PET-MAD-S 1.6 (machine-learned potential) run on PbSe (space group P21/m), at 1.5 GPa finished: lowest Γ-point phonon frequency excluding acoustic modes (imaginary reported as negative) = 29.83 cm-1
HSE06 hybrid DFT run on ordered Cd0.5Zn0.5S (space group P-4m2, No. 115), +1.6% strain along [001], no Poisson relaxation finished: calculated smallest valence-to-conduction band gap at the same k-point = 2.295 eV
HSE06 hybrid DFT run on TaZrMo4 (space group F-43m), on the lattice of HfZrMo4 (remark: without LO-TO splitting) finished: highest Γ-point phonon frequency = 332 cm-1
HSE06 hybrid DFT run on Zn3CdSSeTe2 (space group Cm) finished: highest zone-center phonon frequency of the computed cell = 276.5 cm-1, enthalpy of mixing ΔH_mix from the I-42m end members Cd4SSeTe2 and Zn4SSeTe2 = 5.928 meV/atom
r2SCAN meta-GGA run on ordered CuAlS1.5Te0.5 (space group C2, No. 5) finished: lattice parameter a = 12.07 angstrom, cell length b = 5.477 angstrom, c lattice constant = 5.486 angstrom, volumetric mass density = 4.127 g/cm3, mean distance to the closest neighbouring atom = 2.323 angstrom, cell angle beta (conventional cell) = 116.1 degrees
SevenNet-l3i5 (machine-learned potential) run on ordered CdSnAs0.5Sb1.5 (space group C2, No. 5), uniaxial [100] strain of +3% finished: lowest Γ-point phonon frequency excluding acoustic modes (imaginary reported as negative) = 29.79 cm-1
DFT-LDA run on Ru4AlSn3 (space group Im-3m, No. 229) finished: average DOS within approximately ±0.4 eV of the Fermi level = 0.304 states/eV per atom
r2SCAN+D3(BJ) run on SiP (space group R-3m, No. 166), 3 GPa finished: V/N = 19 Å^3/atom; vs experiment: SiP (Cmc21) at ambient pressure: volume = 20.64 Å³/atom (293 K, diffraction)
PBEsol+SOC run on CaAg3Ga (space group I4mm, No. 107) finished: average DOS within approximately ±0.2 eV of the Fermi level = 0.426 states/eV per atom
GGA-PBEsol run on Ni2GeO4 (space group Fd-3m, No. 227), (001) biaxial strain, ε_∥ = +2%, ε_⊥ = 0 finished: maximum site-projected spin moment = 1.566 μ_B, strain energy = 10.72 meV/atom, average in-plane stress (tensile positive) = 8.312 GPa; vs experiment: unstrained Ni2GeO4 (cubic, Fd-3m): ordered moment = 2.2 μB (for Ni, 4.2 K)
r2SCAN+SOC run on Cr3Si-type Nb3Rh, +1.5% isotropic strain within the (001) plane finished: V/N = 17 Å^3/atom; vs experiment: unstrained Nb3Rh (Pm-3n): volume = 16.73 Å³/atom (diffraction)
HISS run on Hf2RhNi (space group P4/mmm) finished: V/N = 16 Å^3/atom
LAK run on ordered CdS0.5Se0.5 (space group I4_1/amd, No. 141) finished: heat of formation = -0.7 eV per atom
GGA-PBEsol run on BaBiO2I (space group I4mm, No. 107) finished: calculated bandgap = 2.0 eV
HSE06 hybrid DFT run on ordered Na1.5Li0.5Te (space group P-4m2, No. 115) finished: calculated smallest valence-to-conduction band gap at the same k-point = 3.067 eV
GGA-PBEsol run on Hf4RuCo (space group I422, No. 97) finished: lowest Γ-point phonon frequency excluding acoustic modes (imaginary reported as negative) = 68.31 cm-1
r2SCAN meta-GGA run on MgLaYAl (space group F-43m, No. 216) finished: heat of formation = -0.3 eV per atom
r2SCAN meta-GGA run on Heusler ScCo2Sn, +3% isotropic strain within the (001) plane finished: average DOS within approximately ±0.2 eV of the Fermi level = 0.636 states/eV per atom, average band velocity magnitude at E_F = 3.208 10⁵ m/s, spin polarization near the Fermi level = -14.70 %, maximum site-projected spin moment = 0.978 μ_B, average in-plane stress (tensile positive) = 6.792 GPa; vs experiment: unstrained ScCo2Sn (Fm-3m): ordered moment = 0.55 μB (for Co, magnetization at 5 K)
PET-MAD-S 1.6 (machine-learned potential) run on LuSc2F9 (space group R-3, No. 148) finished: Θ_D (elastic) = 427.5 K
MACE-MPA-0 (machine-learned potential) run on Pd4Ni (space group I4/mmm, No. 139), +2% strain along [110], no Poisson relaxation (remark: without LO-TO splitting) finished: highest Γ-point phonon frequency = 211 cm-1
BLYP run on Ag4TiTe4 (space group I-42m, No. 121), -3% isotropic strain within the (110) plane finished: strain energy = 9.630 meV/atom, average in-plane stress (tensile positive) = -1.630 GPa
MS-B86bl run on FeTaTe3 (space group P2_1/m, No. 11) (remark: doubtful: it includes the strain energy of another functional's geometry) finished: heat of formation = -0.3 eV per atom
DFT-LDA run on Ba3P2 (space group P-3m1, No. 164) finished: heat of formation = -1.1 eV per atom; vs experiment: Ba3P2 (phase not stated): formation enthalpy = -118 kcal/mol, or -1.023 eV/atom (298 K)
PBEsol+DMFT run on RuAsP (space group Pmn21) finished: maximum dynamically screened moment of a d shell in the paramagnetic state = 0.000 μ_B, largest equal-time local magnetic moment of any d shell = 1.415 μ_B
HSE06 hybrid DFT run on Ag2ZnVTe4 (space group I-4, No. 82) finished: heat of formation = -0.3 eV per atom
GGA-PBEsol run on CaInAlTe4 (space group P4/nbm) finished: CBM effective mass = 0.18 m₀
HSE06 hybrid DFT run on TiCuGa2 (space group P4/mmm, No. 123) finished: Θ_D (elastic) = 435.3 K
HSE06 hybrid DFT run on Nb3VMo4 (space group P4/mmm) finished: heat of formation = -0.1 eV per atom
r2SCAN meta-GGA run on Lu5YO9 (space group P3m1) finished: calculated bandgap = 4.6 eV
SevenNet-0 (machine-learned potential) run on Mg2ZrCu (space group P4/mmm, No. 123) (remark: doubtful: it relaxed to a cell whose proportions differ from the given one's by over 8%) finished: modulus of rigidity (Hill average) = 18.78 GPa, Young's modulus (Voigt–Reuss–Hill average) = 51.54 GPa, c11 = 74.90 GPa, c12 = 56.49 GPa, c13 = 67.70 GPa, c33 = 90.02 GPa
GGA-PBEsol run on HgPbSe2 (space group Pmc2_1, No. 26) finished: hole effective mass (harmonic mean over directions) = 0.531 m₀
PET-OMat-S (machine-learned potential) run on CdB2O4 (space group Cccm, No. 66), +1.6% strain along [100], no Poisson relaxation finished: strain energy = 3.379 meV/atom, uniaxial normal stress (compression negative) = 6.829 GPa